Computed values

Calculations on the gallium aluminum selenide GaAlSe3 (Cm, no. 8) with r2SCAN (remark: doubtful: it includes the strain energy of another functional's geometry) yield a formation energy from the elements of -0.74 eV per atom.
With SevenNet-0 (machine-learned potential), we obtain for the (10-10) surface of PdAu (R-3m) (5.7 Å film) a surface energy σ of 1.23 J m-2.
With PBE, we obtain for ordered Sn0.5Ge0.5 (P63mc, no. 186) a DOS near E_F (about ±0.4 eV) of 0.088 states/eV per atom.
Calculations on a slab cut parallel to the (010) plane of TiMo intermetallic (thickness ≈ 9 Å, indexed as {110} in the underlying cubic cell, Ta substituted for the outermost Ti) with PBEsol yield a calculated energy band gap of 0.00 eV.
Calculations on the V_{O} (q = 0) defect (next to 6 Sr) in barium strontium oxide BaSr2O3 (P-3m1, no. 164) (24-atom host supercell, chemical potentials taken from the elemental phases) with PBEsol yield a formation enthalpy of 6.30 eV.
Calculations on a slab cut parallel to the (100) plane of tantalum titanium silicide TaTiSi2 (thickness ≈ 10 Å, indices referred to the ordered cell) with LDA yield a calculated energy band gap of 0.00 eV.
Calculations on the Ga_{Ir} defect in strontium cadmium iridium oxide Sr3CdIrO6 (R-3c, no. 167) (1 of 4 replaced) with LDA yield a highest spin magnetic moment among all atomic sites of 0.516 Bohr magnetons.
Calculations on TaFe (Pm-3m) with EAM (force field) yield a Voigt–Reuss–Hill shear modulus of 48.84 GPa, an E_Hill of 134.1 GPa, a mixing energy relative to Ta and Fe in the Im-3m structure of -425.7 meV/atom, a Poisson's ratio (Hill) of 0.373, an aggregate compressional wave velocity V_P of 4.122 km s⁻¹ and a polycrystalline transverse sound velocity of 1.855 km s⁻¹. Experiment gives Ta0.5Fe0.5 (alloy, R-3m) a Young's modulus of 271 GPa (nanoindentation).